Simulation summary

| Formula | Symmetry | System | Method | Remark | Result | expt. |
|---|---|---|---|---|---|---|
| Pd8NiPt | Cmmm | - | EAM (force field) | - | B_0 194 GPa | - |
| Cd2AuZn3 | R-3m | - | DFT-PBEsol | - | softest optical mode frequency at q = 0 (negative if unstable) 17.27 cm-1; e-ph resistivity at room temperature (I ∥ ab) 17.99 μΩ-cm; c-axis ρ_e-ph at room temperature 21.85 μΩ-cm; λ_ep 0.711; electron mean free path at room temperature 8.169 nm | - |
| LaFeIrSi2 | I-4m2 | - | MACE-MPA-0 (machine-learned potential) | - | B_0 133 GPa | - |
| Nb2Fe3Co | R-3m | - | r2SCAN-L | doubtful: it includes the strain energy of another functional's geometry | ΔE_f -0.08 eV/atom | - |
| ZrIn3 | I4/mmm | biaxially strained by +2.4% in the (001) plane | DFT-PBEsol | - | DOS within ~0.2 eV of E_F 0.426 states/eV per atom; average Fermi velocity 5.495 10⁵ m/s; energy relative to the unstrained structure 14.20 meV atom⁻¹; mean in-plane stress (negative in compression) 4.026 GPa | - |
| CaBi2SnO6 | R3 | at 6 GPa | hybrid DFT (HSE06) | - | theoretical E_gap 4.19 eV | - |
| BaPdPbSi2 | I4mm | - | DFT-PBEsol | without LO-TO splitting | highest phonon wavenumber at q = 0 (without LO–TO splitting) 272 cm-1 | - |
| MgHg2Zn5S8 | P3m1 | - | DFT (r2SCAN) | - | atomic volume 21.4 Å³/atom | - |
| MnRuNiGa | I-4m2 | - | DFT (r2SCAN) | - | atomic volume 12.8 Å³/atom | - |
| PdSnTe2 | R-3m | - | hybrid DFT (HSE06) | - | ΔE_f -0.31 eV/atom | - |
| Al4GaP3Se3 | Pmm2 | - | optB88-vdW | - | direction-averaged hole mass m_h (harmonic mean) 0.800 m0 | - |
| BaSr | Fd-3m | - | DFT (r2SCAN) | - | atomic volume 60.1 Å³/atom | - |
| SrBi2HfO6 | R3 | at 4 GPa | DFT (r2SCAN) | doubtful: two programs disagree under PBEsol | c 14.57 Å | - |
| wurtzite zinc sulfide | - | - | PET-OMat-S+D3(BJ) (machine-learned potential) | without LO-TO splitting | highest phonon wavenumber at q = 0 (without LO–TO splitting) 337 cm-1 | ZnS (F-43m): highest zone-centre phonon 276.9 cm⁻¹ (inelastic neutron scattering at room temperature) |
| GaSCl | P21/m | - | DD-RSH-CAM | - | theoretical minimum direct band gap 5.661 eV | - |
| Ag4Si | I-42m | - | DFT-PBEsol | - | softest optical mode frequency at q = 0 (negative if unstable) 51.82 cm-1 | - |
| WMoPt2 | P4/mmm | - | PET-OMAD-S (machine-learned potential) | - | atomic volume 14.9 Å³/atom | - |
| NbRuAs | F-43m | - | PET-OMAD-S (machine-learned potential) | without LO-TO splitting | highest phonon wavenumber at q = 0 (without LO–TO splitting) 231 cm-1 | - |
| barium zirconate | R-3c | - | DFT-PBEsol | - | theoretical density 6.300 g/cm³; mean nearest-neighbour (NN) spacing 2.236 Å; lattice parameter a 5.912 Å; c 14.45 Å; mean nearest-neighbour (NN) distance of zirconium for a coordination number of 6 2.094 Å | BaZrO3 (cubic, Pm-3m): density 6.26 g/cm³ (theoretical density) |
| BaAuCu | P-6m2 | - | vdW-DF2 | - | ΔE_f -0.74 eV/atom | - |
| BaMgPd2Zn2 | P-3m1 | biaxially strained by +0.5% in the (11-20) plane | hybrid DFT (HSE06) | - | theoretical E_gap 0.00 eV | - |
| TiCu3 | Pm-3m | with the lattice vectors of TiPd3 | DFT-PBEsol | - | DOS within ~0.2 eV of E_F 1.464 states/eV per atom; average Fermi velocity 2.361 10⁵ m/s; DOS spin polarization near E_F 36.49 %; maximum spin magnetic moment on a single atom 0.751 μ_B | - |
| zinc silicon nitride | I-42d | biaxially strained by -2% in the (110) plane | HISS | - | softest optical mode frequency at q = 0 (negative if unstable) 197.1 cm-1 | - |
| KAs4O6Br | P6/mmm | - | r2SCAN0 | - | theoretical minimum direct band gap 5.624 eV | - |